When FeMoSi2 (001) (P21) (14.0 Å thick film) is calculated with r2SCAN meta-GGA, the DOS near E_F (about ±0.2 eV) is 0.535 states/eV per atom, the spin polarisation of the electronic states near the Fermi level is -20.12 % and the highest spin magnetic moment among all atomic sites is 2.113 Bohr magnetons.
When B1 germanium carbide is calculated with DFT (PBE), the V/N is 11 A^3/atom.
When the (111) surface of NiTi2 (Fm-3m) (13.5 Å film) is calculated with MEAM (force field), the E_surf is 2.4 J/m2.
When the point defect Na_Mg (site 2 of 2) in Mg3ZnF8 (C2/m) (8.33% Na substitution) is calculated with DFT (PBEsol), the calculated widest DOS gap near the Fermi level E_F is 5.758 eV and the calculated energy of the lowest unoccupied state relative to the highest occupied state is 0.000 eV.
When cesium lithium chromate (110) (F-43m) (14.5 Å thick film) is calculated with DFT (PBE) (remark: doubtful), the electron affinity is 4.1 eV.
We ran DFT (PBEsol) on CsKNa2 (P4/mmm) and found that its calculated VBM–CBM gap is 0.0 eV.
When AlCu (10-10) (R-3m) (4.0 Å thick film) is calculated with DFT (PBEsol), the average nearest-neighbour interatomic distance is 2.478 Å, the slab thickness between the outermost nuclei is 2.495 Å and the minimum nearest-neighbour distance is 2.467 Å.
When bulk Si (Fd-3m) is measured, the smallest direct gap is 3.5 eV (298 K, at zone centre). We ran r2SCAN meta-GGA on the (001) surface of Si (C2/m) (17.4 Å film, hydrogen-capped) and found that its calculated lowest direct band-gap energy E_dir is 1.272 eV.
We ran DFT (PBEsol) on the (110) surface of Fe3Ni (Fm-3m) (4.0 Å film) and found that its E_surf is 2.4 J/m2.
When Ta2Nb3N5 (P-6m2) is calculated with r²SCAN+D3(BJ)-ATM, the DOS near E_F (about ±0.4 eV) is 0.074 states/eV per atom.
We ran r2SCAN meta-GGA on TaWN2 (010) (Cm) (4.5 Å thick film) and found that its DOS near E_F (about ±0.2 eV) is 0.232 states/eV per atom.
We ran DFT (PBEsol) on Cu4Al3 (R-3m) (remark: without LO-TO splitting) and found that its ω_max(Γ) is 307 cm-1.
We ran rev-vdW-DF2 on Ta2Nb2BC (10-10) (P-3m1) (8.1 Å thick film) and found that its electron work function is 3.6 eV.
When TiIrSi2 (Pmc21) is calculated with DFT (PBE), the DOS near E_F (about ±0.2 eV) is 0.605 states/eV per atom.
We ran DFT (PBEsol) on PdRu3 (Pm-3m) and found that its V/N is 14 A^3/atom.
When LiAgGa2Te4 (I-4) is calculated with DFT (PBEsol), the formation enthalpy is -0.4 eV per atom.
We ran r²SCAN+SOC on TaMoCN (11-20) (P3m1) (4.4 Å thick film) (remark: doubtful: it includes the strain energy of another functional's geometry) and found that its E_surf is 2.9 J/m2.
We ran WC on the neutral point defect In_As in In2GaP2As (P3m1) (pure-element reservoirs, 24-atom supercell) (remark: doubtful: it includes the strain energy of another functional's geometry) and found that its E_f is 1.6 eV.
When In3Ga2P4As (R3m) is calculated with PET-OMat-S (machine-learned potential), the stiffness matrix element C44 is 30.48 GPa, the VRH Poisson's ratio is 0.263 and the theoretical Vickers hardness (H_v, empirical model) is 5.158 GPa.
When MnNi2 (I4/mmm) is calculated with DFT (PBE), the formation enthalpy is 0.0 eV per atom.
When an ultrathin sheet of ZrSnSe4 (P2/m) (thickness 1 layer) is calculated with rVV10, the electron work function is 5.9 eV.
When Cu substituting for Be in BeI2 (C2/c) (1 in 10) is calculated with PET-OMat-S+D3(BJ) (machine-learned potential), the substitutional energy is 1.5 eV.
We ran DFT (PBEsol) on the neutral point defect Li_i in magnesium tin nitride (P-6m2) (calculated in a cell of 32 atoms) and found that its DOS near E_F (about ±0.4 eV) is 0.046 states/eV per atom.
When Ga substituting for Si (next to 4 Si) in SiGe (R3m) (1 in 16) is calculated with PET-MAD-S 1.6 (machine-learned potential), the substitutional energy is 0.1 eV.
We ran DFT-LDA on an ultrathin sheet of boron nitride (P-6m2) (3L) and found that its valence band maximum below the vacuum level is 6.0 eV.
We ran DFT (PBE) on Ti2GeSi3 (100) (C2) (6.3 Å thick film) and found that its DOS near E_F (about ±0.2 eV) is 0.631 states/eV per atom.
When SrPbTiSnO6 (F-43m) is calculated with DFT (PBE), the ω_max(Γ) of the simulation cell is 776.3 cm-1.
We ran optB88-vdW on the (001) surface of CrMnAlSb (P21) (9.9 Å film) and found that its DOS near E_F (about ±0.2 eV) is 0.811 states/eV per atom, its spin polarisation of the electronic states near the Fermi level is -11.86 % and its highest spin magnetic moment among all atomic sites is 3.712 Bohr magnetons.
We ran PBE+D3(BJ) on an ultrathin sheet of ZrTiN2Cl2 (Pmm2) (thickness 1 layer) and found that its calculated VBM–CBM gap is 1.0 eV.
When Hf3SnO8 (I-42m) is calculated with MACE-MPA-0+D3(BJ) (machine-learned potential), the ω_max(Γ) of the simulation cell is 715.3 cm-1.
Experimentally, the (110) surface of GaP (F-43m) has an ionisation energy of 6.01 eV ((110) face). When zinc-blende gallium phosphide (110) (9.7 Å thick film) is calculated with PBEsol+D3(BJ), the valence band maximum below the vacuum level is 5.3 eV.
In experiments on bulk V2AlC (MAX phase, P63/mmc), the band gap is 0 eV (a metal, no gap). We ran SCAN on the (11-20) surface of V2AlC MAX phase (P63/mmc) (7.2 Å film) and found that its calculated VBM–CBM gap is 0.0 eV.